Simulation summary

When GeSiCSn (space group Pmm2) is calculated with GGA-PBEsol, the ΔEf is 0.41 eV atom⁻¹. When SnSb (space group P4/mmm) (+1.5% [110] uniaxial strain) is calculated with r²SCAN, the atomic volume is 29.0 Å3/atom. In the lab, unstrained SnSb (Fm-3m) shows a volume of 28.79 Å³/atom (diffraction). We ran GGA-PBEsol on AgIn4AuSn4 (space group C2) (biaxial ε∥ = +0.8%, (010) plane) and found that its cell parameter a is 6.476 Å, its unit-cell edge length b is 11.89 Å, its lattice constant c is 6.414 Å, its mass per unit volume is 8.333 g/cc, its mean nearest-neighbour distance is 2.845 Å and its shortest Ag–neighbor distance in the first coordination shell is 2.844 Å. When an atomically thin sheet of In6Se5S (-2% uniaxial strain along the shortest lattice vector) is calculated with r²SCAN, the cell parameter a is 3.931 Å, the unit-cell edge length b is 20.94 Å, the mean nearest-neighbour distance is 2.612 Å, the thickness between the outermost atoms is 5.401 Å, the shortest In–neighbor distance in the first coordination shell is 2.538 Å and the maximum first-shell In–neighbour separation r_max is 2.797 Å. When 4H-Ge (space group P6_3/mmc) is calculated with GFN1-xTB (tight binding), the atomic volume is 24.4 Å3/atom. In experiments on Ge (Fd-3m), the volume is 22.64 Å³/atom (298 K, diffraction). We ran SevenNet-0 (machine-learned potential) on Ba3VMnO8 (space group R3m) and found that its atomic volume is 16.5 Å3/atom. When AlIn2N3 (space group P-3m1) (on the lattice of AlSc2N3) is calculated with DFT-LDA, the lowest optical phonon frequency at Γ (imaginary shown as negative) is 138.1 cm-1. When Ga8P7Sb (space group Cm) (+3% uniaxial strain along [010]) is calculated with GGA-PBE, the directionally averaged hole effective mass (harmonic mean) is 0.210 m0, the E(ε) − E(0) is 6.927 meV atom⁻¹ and the σ (uniaxial, tension positive) is 3.395 GPa. When InBP2 (space group P3m1) is calculated with PET-OMat-S (machine-learned potential) (remark: without LO-TO splitting), the highest phonon wavenumber at q = 0 (without LO–TO splitting) is 677 cm-1. When Cu2FeSiTe4 (space group Fmm2) (biaxial ε∥ = -0.8%, (001) plane) is calculated with PBE+U, the largest atomic spin magnetic moment is 3.526 μB. When Sn3SiO8 (space group C2/m) is calculated with LDA (VWN), the directionally averaged hole effective mass (harmonic mean) is 1.456 m0. When Ta2W2MoN5 (space group C2) is calculated with PET-OMat-S (machine-learned potential), the bulk modulus B0 is 350 GPa. We ran DFT-LDA on an atomically thin sheet of Bi2Se2Te (both in-plane lattice constants changed by +1.6%) and found that its E(ε) − E(0) is 3.664 meV atom⁻¹ and its average in-plane stress (tensile positive) is 1.216 N/m. We ran rev-vdW-DF2 on Ge3SiO8 (space group R-3) (biaxial ε∥ = +2.4%, (0001) plane) and found that its calculated band gap Eg is 1.07 eV. We ran PET-OMat-S+D3(BJ) (machine-learned potential) on Al2TeSe (space group R3m) and found that its GH is 16.38 GPa, its VRH Young's modulus is 40.98 GPa, its C11 is 79.40 GPa, its C12 is 21.66 GPa, its C13 is 8.04 GPa and its C33 is 35.90 GPa. When 4H-SiC (at a pressure of 15 GPa) is calculated with GGA-PBE, the cell parameter a is 3.031 Å, the lattice constant c is 9.918 Å, the mass per unit volume is 3.376 g/cc, the mean nearest-neighbour distance is 1.855 Å, the shortest C–neighbor distance in the first coordination shell is 1.854 Å and the maximum first-shell C–neighbour separation r_max is 1.864 Å. In the lab, SiC (4-layer polytype, P63mc) at ambient pressure shows a density of 3.2 g/cm³ (ceramic, sintered, mixed 4H/6H, powder with 1.69 wt% O). In the lab, SiC (4H, P63mc) at ambient pressure shows a = 3.081, c = 10.085 Å.